Computed values

Crystal, Space group, System, Functional, V/N [Å^3/atom], measured
C4H10F4GeS2, P21/c, at 4.5 GPa, HSE06+D3(BJ), 8.5, "C4H10F4GeS2 (P21/c) at ambient pressure: volume = 10.28 Å³/atom (120 K, diffraction)"
NaLiPb2S3, Cm, -, HSE06, 26.3, -
Hf3Cu, P4/mmm, -, PBEsol, 18.9, -
V5Ru2Fe, I4/mmm, "ε_[001] = +1%, uniaxial", MACE-MPA-0 (machine-learned potential), 13.1, -
B19 WIr, Pmma, -, BEEF-vdW, 15.2, volume = 14.78 Å³/atom (diffraction)
Mn3B4, Immm, "biaxial ε_∥ = -1%, (010) plane", SevenNet-0 (machine-learned potential), 7.9, unstrained Mn3B4 (Immm): volume = 8.24 Å³/atom (diffraction)
Ga2SiGeO6, P31m, at p = 3 GPa, HSE06, 11.8, -
Ti5C4N, Immm, "biaxial ε_∥ = +1.5%, (010) plane", GFN1-xTB (tight binding), 9.9, -
Mg2NiS4, Imma, -, r2SCAN, 18.9, -
CdAs2, I4122, -, PET-OMAD-S (machine-learned potential), 24.8, -
NaIF, I4/mmm, -, r²SCAN-L, 23.8, -
SrMgZnF6, P312, -, HSE06, 14.1, -